[r2SCAN+rVV10] FeB-type MnB (space group Pnma): volume per atom = 8.3 A^3/atom; vs observed: volume = 8.58 Å³/atom (diffraction)
[DFT (r2SCAN)] half-Heusler CaLiP (space group F-43m): volume per atom = 22.8 A^3/atom
[DFT (r2SCAN)] ordered Ga0.125Al0.875N (space group Cm): volume per atom = 10.5 A^3/atom
[DFT (PBEsol)] rock-salt thorium monoselenide: volume per atom = 25.3 A^3/atom; vs observed: volume = 25.19 Å³/atom (diffraction)
[DFT (r2SCAN)] GaCuMn (space group P63/mmc): volume per atom = 13.8 A^3/atom
[r2SCAN+U] RhNiLu2O6 (space group P21/c): volume per atom = 10.9 A^3/atom
[hybrid DFT (HSE06)] chalcopyrite lithium indium diselenide: volume per atom = 26.3 A^3/atom
[DFT (r2SCAN)] Fe14GaGe (space group Cmmm): volume per atom = 12.0 A^3/atom
[r2SCANh] AgZn2BO4 (space group I-42m): volume per atom = 10.3 A^3/atom
[DFT (r2SCAN)] Cu4MnSe4 (space group R-3m): volume per atom = 19.4 A^3/atom
[r2SCAN+U] CoMgO2 (space group P21/m): volume per atom = 9.5 A^3/atom
[DFT (r2SCAN)] Ti2Sn (space group P63/mmc): volume per atom = 18.2 A^3/atom; vs observed: volume = 17.81 Å³/atom (diffraction)
[DFT (r2SCAN)] SC16 GaAs (space group Pa-3): volume per atom = 21.1 A^3/atom; vs observed: GaAs (F-43m): volume = 22.59 Å³/atom (diffraction)
[r2SCAN+U] Fe32O35 (space group P1): volume per atom = 10.5 A^3/atom
[DFT (r2SCAN)] lithium sulfide (space group P63/mmc): volume per atom = 14.1 A^3/atom; vs observed: Li2S (Fm-3m): volume = 15.62 Å³/atom (diffraction)
[r2SCAN+rVV10] BiBa3O6 (space group P21/c): volume per atom = 18.1 A^3/atom
[r2SCAN+rVV10] Ge3Te2Se (space group P-3m1): volume per atom = 24.6 A^3/atom
[r2SCAN+U] gamma-sodium ferrite: volume per atom = 13.9 A^3/atom; vs observed: NaFeO2 (Pna21): volume = 13.60 Å³/atom (diffraction)
[DFT (r2SCAN)] orthorhombic perovskite gadolinium orthogallate: volume per atom = 11.2 A^3/atom
[DFT (r2SCAN)] Ir19Sc5P12 (space group P-62m): volume per atom = 14.7 A^3/atom
[r2SCAN+U] mercurous tungstate (space group C2/c): volume per atom = 16.4 A^3/atom
[DFT (r2SCAN)] monoclinic iron germanide: volume per atom = 14.2 A^3/atom; vs observed: FeGe (P213): volume = 12.89 Å³/atom (diffraction)
[DFT (PBEsol)] SnGeO4 (space group Cmmm): volume per atom = 10.8 A^3/atom
[r2SCAN+U] phenakite-type lithium molybdate: volume per atom = 13.4 A^3/atom; vs observed: volume = 13.49 Å³/atom (150 K, diffraction)